When Fe9Ga2Ge3Te8 in P-6m2, No. 187 is calculated with r2SCAN, the volume is 22 Å³ per atom. We ran r²SCAN+rVV10 on ThSn2N in P4/nmm, No. 129 and found that its volume is 24 Å³ per atom. When Ni2RhIr2 in C2/m, No. 12 is calculated with r2SCAN, the volume is 13 Å³ per atom. We ran r2SCAN on Pt2ThS4 in I4_1/a, No. 88 and found that its volume is 20 Å³ per atom. We ran r²SCAN+rVV10 on ZnSb2 in I4_122, No. 98 and found that its volume is 27 Å³ per atom. When CrTiTaO6 in P312, No. 149 is calculated with r2SCAN, the volume is 10 Å³ per atom. When CsNiCl3-type cesium cadmium bromide is calculated with r²SCAN+rVV10, the volume is 34 Å³ per atom. Experiment gives CsCdBr3 (P63mc) a volume of 34.87 Å³/atom (293 K, diffraction). We ran r2SCAN on Pd3S4 in Fd-3m, No. 227 and found that its volume is 18 Å³ per atom.